Calculated properties

rhombohedral NaAuC2N2 (R-3), under 7.5 GPa
functional: r2SCAN+rVV10
remark: doubtful
direction-averaged hole mass mh (harmonic mean): 0.105 m_e

hcp Ru, +1% isotropic strain within the (0001) plane
functional: r2SCAN
near-Fermi-level density of states (DOS, window half-width ≈ 0.2 eV): 0.787 states/eV per atom
mean Fermi velocity ⟨vF⟩: 6.681 10⁵ m/s

cubic Ti (Im-3m)
functional: LDA
near-Fermi-level density of states (DOS, window half-width ≈ 0.2 eV): 2.019 states/eV per atom
mean Fermi velocity ⟨vF⟩: 3.298 10⁵ m/s

trigonal In2AuSb3 (P-3m1), fixed In2GaSb3 cell
functional: SCAN
near-Fermi-level density of states (DOS, window half-width ≈ 0.2 eV): 0.519 states/eV per atom

orthorhombic ZrNb2 (Fmmm)
functional: PET-OMAD-S (machine-learned potential)
mean atomic volume: 18.9 Å³/atom

hexagonal PbZnBiCl (P-6m2), -2% isotropic strain within the (0001) plane
functional: LDA
near-Fermi-level density of states (DOS, window half-width ≈ 0.2 eV): 0.270 states/eV per atom

WTiSe4, nanosheet
functional: optB88-vdW
work function: 5.70 eV

cubic TiGe (Fm-3m)
functional: PBE
elastic constant C44: 5.89 GPa
Poisson's ratio (Voigt–Reuss–Hill average): 0.387

MnFeBr4, sheet, on the lattice of MnFeCl4
functional: PBEsol
work function: 5.13 eV

wurtzite MgO
functional: rSCAN
mean atomic volume: 11.7 Å³/atom
measured: MgO (Fm-3m): volume 9.28 Å³/atom (77 K, diffraction)

MnZnSe2 (P3m1)
functional: MACE-MPA-0 (machine-learned potential)
mean atomic volume: 24.9 Å³/atom

trigonal ZrSn4S10 (P-3m1)
functional: PBE+D3(BJ)
remark: without LO-TO splitting
highest-frequency Γ mode without LO–TO splitting: 354 cm⁻¹

trigonal Sr2GeMnO6 (P-3m1), under 6 GPa
functional: PBE
remark: not the ground state
magnetic moment: 0.30 μ_B/atom

trigonal PdNi2 (P-3m1), under uniaxial strain of +2% in the [0001] direction
functional: MEAM (force field)
strain energy per atom: 3.749 meV atom⁻¹
σ_uniaxial (tensile > 0): 4.791 GPa

monoclinic ScGa4AlN6 (Cm)
functional: PBE
lowest optical-branch frequency at the BZ center (negative for an imaginary mode): 145.5 cm⁻¹
mean clamped-ion dielectric constant: 5.885
zero-frequency electronic refractive index (directional average): 2.426

orthorhombic Ni3Cu3Sn2 (Amm2), -3% isotropic strain within the (001) plane
functional: PET-OMat-S (machine-learned potential)
mean atomic volume: 13.3 Å³/atom